r²SCAN predicts that HfTa$_5$N$_6$ (P$\bar{6}$m2) has an electron-phonon resistivity at 300 K of 37.8 micro-ohm cm. PBEsol predicts that MgZrRu$_4$ (F$\bar{4}$3m) (biaxial ε$_∥$ = +1%, (001) plane) has an average volume per atom of 15.8 Å³/atom. PBEsol predicts that Ge2Pb7C (R3m) has a softest optical mode frequency at q = 0 (negative if unstable) of 13.03 cm⁻¹. HSE06 predicts that Pt$_3$Mg$_2$Cu (P$\bar{3}$m1) has a density of states within about 0.2 eV of the Fermi energy of 0.357 states/eV per atom. HSE06 gives Sc$_3$Cu$_2$Sn$_3$ (P$\bar{6}$2m) a computed band gap of 0.00 eV. r²SCAN predicts that Co$_2$Si (P$\bar{6}$2m) has a softest optical mode frequency at q = 0 (negative if unstable) of 134.6 cm⁻¹. PET-OMAD-S (machine-learned potential) gives MgCd$_5$Zn$_4$Sn$_2$ (I4/mmm) a polycrystalline shear modulus in the Voigt-Reuss-Hill approximation of 13.15 GPa, an E$_{VRH}$ of 36.79 GPa, a highest phonon frequency at q = 0 for the cell used in the calculation of 217.5 cm⁻¹, a Poisson's ratio ν$_H$ in the Hill approximation of 0.399, an aggregate compressional wave velocity V$_P$ of 3.199 km/s and a v$_t$ (polycrystal) of 1.312 km/s. HSE06 gives InGa2PSb2 (I-4m2) an average volume per atom of 27.7 Å³/atom. rVV10 predicts that SrO$_4$ (P2/m) has a density of states within about 0.2 eV of the Fermi energy of 1.180 states/eV per atom. rVV10 gives NbGaN$_2$ (P3m1) a density of states within about 0.2 eV of the Fermi energy of 0.418 states/eV per atom and an average electron speed at the Fermi level of 3.679 10⁵ m/s. r²SCAN gives rock-salt SnTe a bulk elastic modulus of 44 GPa. In the lab, it shows a bulk modulus of 37.8 GPa (isotropic average of measured elastic constants). r²SCAN predicts that Tl$_6$Si$_5$ (R$\bar{3}$c) has a mass per unit volume of 7.998 g cm⁻³, an avg. NN distance r$_{NN}$ of 2.646 angstrom, an a of 12.60 angstrom, a unit cell dimension c of 12.39 angstrom and an average nearest-neighbor distance at the 5-coordinate Tl site of 2.885 angstrom. PET-MAD-S 1.6 (machine-learned potential) predicts that stannite-type copper zinc germanium sulfide has an average volume per atom of 18.6 Å³/atom. r²SCAN gives HfNi6Sn (P4/mmm) a formation energy from the elements of -0.31 eV/atom. MS2 predicts that AuInAg2 (P4/mmm) has a formation energy from the elements of -0.04 eV/atom. HSE03+SOC predicts that Sc$_3$SbBi$_2$ (P$\bar{3}$m1) has a density of states within about 0.2 eV of the Fermi energy of 0.159 states/eV per atom. r2SCAN+D3(BJ) gives Sn$_2$S$_3$Te (Pm) a formation energy from the elements of -0.44 eV/atom. PBEsol predicts that AlIn$_3$Ge$_2$S$_2$ (C2) has an average volume per atom of 25.9 Å³/atom. HISS gives Y$_3$PtAg$_2$ (P4/mmm) a density of states within about 0.4 eV of the Fermi energy of 0.539 states/eV per atom. HSE06+D3 predicts that CaMgAsCl (R$\bar{3}$m) (remark: without LO-TO splitting) has a top zone-centre optical mode of 304 cm⁻¹. PET-OMat-S (machine-learned potential) gives TaNi$_6$Zn (P$\bar{6}$m2) a polycrystalline shear modulus in the Voigt-Reuss-Hill approximation of 74.59 GPa, an E$_{VRH}$ of 198.5 GPa, a C$_{11}$ of 302.0 GPa, a C$_{12}$ of 153.4 GPa, a C$_{13}$ of 124.1 GPa and a C$_{33}$ of 348.9 GPa. LDA gives Ba$_2$GeI$_6$ (R$\bar{3}$m) a CBM effective mass of 0.40 m₀. PBEsol predicts that WRuCu$_2$ (I4/mmm) has an average volume per atom of 13.0 Å³/atom. PBEsol predicts that Rh$_2$NiZn$_4$ (I4/mmm) has a density of states within about 0.2 eV of the Fermi energy of 0.192 states/eV per atom, a polycrystalline shear modulus in the Voigt-Reuss-Hill approximation of 72.01 GPa, an E$_{VRH}$ of 187.5 GPa, a C$_{11}$ of 205.7 GPa, a C$_{12}$ of 125.8 GPa and a C$_{13}$ of 132.4 GPa. r²SCAN predicts that BaSrYAsO$_6$ (F$\bar{4}$3m) (remark: without LO-TO splitting) has a top zone-centre optical mode of 775 cm⁻¹. r²SCAN predicts that TaAgPtPd (I-4m2) (on the lattice of TaRhPtPd) has a computed band gap of 0.00 eV. r2SCAN0 gives Cu$_2$Se (Pn$\bar{3}$m) an average volume per atom of 23.5 Å³/atom. Experimentally, Cu2Se (F-43m) has a volume of 16.60 Å³/atom (diffraction). PET-OMAD-S (machine-learned potential) predicts that Zn2SeTe (P-4m2) has an energy relative to the P3m1 phase of -8.56 meV atom⁻¹. MACE-MPA-0+D3(BJ) (machine-learned potential) predicts that C$_2$BiO$_3$ (C2/m) (biaxially strained by -2.4% in the (100) plane, cell otherwise fixed) has a strain energy of 8.845 meV atom⁻¹ and an average in-plane stress (σ$_{xx}$ + σ$_{yy}$)/2 (tensile > 0) of -4.370 GPa. PBEsol predicts that Cu$_2$CaGeS$_4$ (I$\bar{4}$2m) has a CBM effective mass of 0.22 m₀. Hartree-Fock gives ScAgO$_2$ (P6$_3$/mmc) (external pressure of 16 GPa) a computed direct band gap of 11.78 eV. HISS gives D03 Fe3Ga (Fm-3m) a computed band gap of 0.00 eV.